Calculated properties

We ran r2SCAN+D3(BJ)-ATM+SOC on Nb2GaC MAX phase [P63/mmc] and found that its near-Fermi-level density of states (DOS, window half-width ≈ 0.2 eV) is 0.418 states/eV per atom.

When monoclinic Al1 Cu4 Zn1 [C2/m, monoclinic] (+1.5% biaxial strain in the (100) plane, other dimensions held) is calculated with hybrid DFT (HSE06), the near-Fermi-level density of states (DOS, window half-width ≈ 0.2 eV) is 0.219 states/eV per atom, the E(ε) − E(0) is 4.838 meV/atom and the mean in-plane normal stress in the tension-positive convention is 3.875 GPa.

When tetragonal Ca1 Co1 P2 Rh1 [I4̄m2, tetragonal] is calculated with r2SCAN+rVV10, the near-Fermi-level density of states (DOS, window half-width ≈ 0.2 eV) is 0.448 states/eV per atom, the spin polarization near the Fermi level is 25.55 % and the max. atomic spin moment ms is 1.081 Bohr magnetons.

We ran DFT-PBEsol on tetragonal Cu1 Ir2 Pt1 [P4/mmm, tetragonal] (remark: doubtful) and found that its near-Fermi-level density of states (DOS, window half-width ≈ 0.2 eV) is 1.201 states/eV per atom and its mean Fermi speed is 3.574 10⁵ m/s.

We ran DFT-PBEsol on hexagonal Bi1 Sb1 Sc2 [P6₃/mmc, hexagonal] (at 2 GPa) and found that its near-Fermi-level density of states (DOS, window half-width ≈ 0.2 eV) is 0.240 states/eV per atom.

When tetragonal Mg5 Pd1 Sn1 [P4/mmm, tetragonal] is calculated with revTPSS, the near-Fermi-level density of states (DOS, window half-width ≈ 0.2 eV) is 0.277 states/eV per atom.

When tetragonal Co1 Ni1 S2 [P4̄m2, tetragonal] is calculated with hybrid DFT (HSE06) (remark: not the ground state), the near-Fermi-level density of states (DOS, window half-width ≈ 0.2 eV) is 0.316 states/eV per atom, the spin polarization near the Fermi level is 68.23 % and the max. atomic spin moment ms is 2.259 Bohr magnetons.

When alpha-Sr2VO4 [I4/mmm] is calculated with DFT-PBEsol, the near-Fermi-level density of states (DOS, window half-width ≈ 0.2 eV) is 0.324 states/eV per atom, the spin polarization near the Fermi level is 82.45 % and the max. atomic spin moment ms is 0.632 Bohr magnetons.

We ran WC on tetragonal Hf3 Sn2 Zr1 [P4̄m2, tetragonal] (-1.5% biaxial strain in the (001) plane) and found that its near-Fermi-level density of states (DOS, window half-width ≈ 0.2 eV) is 0.676 states/eV per atom.

When SnGe [P-3m1] (at 4 GPa) is calculated with DFT-PBEsol, the near-Fermi-level density of states (DOS, window half-width ≈ 0.2 eV) is 0.240 states/eV per atom, the mean Fermi speed is 5.009 10⁵ m/s, the ħω_p (directional average) is 2.893 eV, the ωp (basal plane) is 3.166 eV, the ωp ∥ c is 2.249 eV and the direction-averaged ρλ is 36.63 10⁻¹⁶ Ω m².

As measured, Pt1 Se2 (P-3m1) has a plasma energy of 1.09 eV (in the basal plane, at 10 K, from infrared reflectivity, on a single crystal). We ran DFT-PBEsol on orthorhombic Pt1 Se2 [Pnnm, orthorhombic] and found that its near-Fermi-level density of states (DOS, window half-width ≈ 0.2 eV) is 0.520 states/eV per atom, its ħω_p (directional average) is 3.148 eV and its direction-averaged ρλ is 22.49 10⁻¹⁶ Ω m².

We ran DFT-PBEsol on trigonal Al3 Cu1 Ir1 Mo3 [P3m1, trigonal] (remark: doubtful: the average over energy may be far from the value at the Fermi level itself, and can even change the other way) and found that its near-Fermi-level density of states (DOS, window half-width ≈ 0.2 eV) is 0.544 states/eV per atom.